LDA predicts that SrMn2As2 (space group P-3m1) (spins ferromagnetic) has a D(E) averaged from about 0.4 eV below to about 0.4 eV above E_F of 0.769 states/eV per atom, a spin polarisation of the electronic states near the Fermi level of 9.25 % and a largest local magnetic moment (spin contribution) of 1.865 μB. Experiment gives SrMn2As2 (trigonal CaAl2Si2-type, P-3m1) an ordered moment of 3.6 μB (for Mn, neutron diffraction).

r2SCAN gives SnHfO₄ (space group Cmmm, orthorhombic) a calculated VBM–CBM gap of 2.99 eV.

PBE gives Ba₂InNbO₆ (space group P4/mmm, tetragonal) (+0.5% biaxial strain in the (001) plane) an atomic volume of 14.9 A^3/atom.

CHGNet 0.3.0 (machine-learned potential) predicts that HfZr₂TiO₈ (space group Pmm2, orthorhombic) (at 6 GPa) has an atomic volume of 10.5 A^3/atom.

PET-OMat-S (machine-learned potential) predicts that Rh₂Ni₃Al₁₀ (space group P4/mmm, tetragonal) (+4.5% biaxial strain in the (001) plane, other dimensions held) has a strain energy per atom of 44.05 meV atom⁻¹ and an average in-plane stress (tensile positive) of 9.043 GPa.

PBE0@PBE gives Sr₂PbHf₃O₉ (space group P4/mmm, tetragonal) a calculated VBM–CBM gap of 5.20 eV.

PBE+U predicts that Mn₂TiMoO₇ (space group Cm, monoclinic) has a calculated VBM–CBM gap of 0.94 eV.

PBEsol gives wurtzite ZnO (space group P63mc) a calculated VBM–CBM gap of 0.65 eV. Measurements on it find a band gap of 3.3 eV (298 K).

PET-MAD-S 1.6 (machine-learned potential) gives Ru₃Rh (space group Pm-3m, cubic) (+3% biaxial strain in the (110) plane, other dimensions held) a strain energy per atom of 46.21 meV atom⁻¹ and an average in-plane stress (tensile positive) of 17.13 GPa.

PBEsol predicts that antiperovskite Mn₃AlN (space group Pm-3m, cubic) has a D_calc of 6.556 g/cm³, a mean nearest-neighbour (NN) spacing of 2.022 Å, a cell parameter a of 3.735 Å and a Mn-site bond length averaged over the 2 nearest neighbours of 1.868 Å. Experiment gives Mn3AlN (Pm-3m) a = 3.854 Å (polycrystal, 298 K, XRD).

PBE gives GeSb₂S₄ (space group I-4m2, tetragonal) (remark: without LO-TO splitting) a top zone-centre optical mode of 212 1/cm.

WC predicts that AlB2-type HoB₂ (+2% biaxial strain in the (0001) plane, other dimensions held) (remark: doubtful) has a D(E) averaged from about 0.2 eV below to about 0.2 eV above E_F of 4.825 states/eV per atom and a spin polarisation of the electronic states near the Fermi level of -92.98 %.

PBE+D3(BJ) predicts that TlInSe₃ (space group R3m, rhombohedral) (remark: doubtful) has a D(E) averaged from about 0.2 eV below to about 0.2 eV above E_F of 0.199 states/eV per atom.

PBEsol predicts that B1 AgCl has a calculated VBM–CBM gap of 0.70 eV. As measured, AgCl (Fm-3m) has a band gap of 3.2 eV (indirect).

PET-OMat-S (machine-learned potential) predicts that TaMoGeSi₃ (space group Amm2, orthorhombic) has a formation energy of -0.34 eV atom⁻¹.

PBE predicts that Cu3Al (space group Pmmn) has a calculated VBM–CBM gap of 0.00 eV.